When MgCd3Se3Te (space group Pmm2) is calculated with N12, the power reflection coefficient at 589 nm is 36.49 %, the refractive index at 589 nm is 3.983, the extinction coefficient k at 589 nm is 0.504, the refractive index at 193 nm is 1.364 and the extinction coefficient k at 193 nm is 1.726. When F6 Ni1 Tl2 (space group P3̄m1) is calculated with r²SCAN, the volume per atom is 15 A^3/atom. When ZnS (space group P3m1) is calculated with G0W0+BSE, the index of refraction at 589 nm (excitons included) is 2.544. Experiment gives ZnS (phase not stated) a refractive index of 2.35 (at 589 nm, 293 K). We ran PBEsol on Co1 Cr1 O6 Y2 (space group R3̄) (in the unit cell of La₂CoCrO₆) and found that its second-order elastic constant C44 is 61.32 GPa, its maximum local spin moment is 2.232 μB, its Poisson's ratio (Voigt–Reuss–Hill average) is 0.254, its longitudinal sound speed in the polycrystalline material is 5.901 km s⁻¹, its polycrystalline shear wave velocity is 3.390 km s⁻¹ and its θD from elastic constants is 502.9 K. When Al4 As1 In1 Sb4 (space group I4̄) (under 1 GPa pressure) is calculated with TASK, the harmonic average of the effective mass of holes over crystal directions is 0.233 m0. We ran HSE06+D3(BJ) on C₁₄H₁₆As₂S₆ (space group P1̄) (under 4 GPa pressure) and found that its volume per atom is 10 A^3/atom. We ran SevenNet-0 (machine-learned potential) on NpS (space group Fm-3m) (+2.4% biaxial strain in the (001) plane) and found that its volume per atom is 22 A^3/atom. When Fe1 Ir2 Mo1 (space group Pmmm) is calculated with rSCAN (remark: not the ground state), the magnetic moment is 0.7 μB per atom. We ran r²SCAN on Ga1 In1 N1 Ni6 (space group I4̄m2) and found that its volume per atom is 11 A^3/atom. We ran r²SCAN on cubic TiS₂ (space group Fd3̄m) (under biaxial strain of +1% in the (110) plane) and found that its volume per atom is 20 A^3/atom. When unstrained TiS2 (C2/m) is measured, the volume is 39.12 Å³/atom (diffraction). We ran r2SCAN+rVV10 on B1 S1 (space group Fmm2) (in the unit cell of BSe) and found that its mean nearest-neighbour (NN) spacing is 1.885 angstrom and its mean distance between the sulfur site and the 3 closest atoms is 2.042 angstrom. We ran HSE06 on C1 Si1 (space group P3m1) and found that its calculated direct band gap is 3.857 eV and its harmonic average of the effective mass of holes over crystal directions is 0.530 m0. In the lab, C1 Si1 (3C, F-43m) shows a smallest direct gap of 5.8 eV (X5v-X1c critical point transition, assigned with band calculation, reflectivity). In the lab, C1 Si1 (α, hexagonal, P63mc) shows a hole mass of 1 m_e.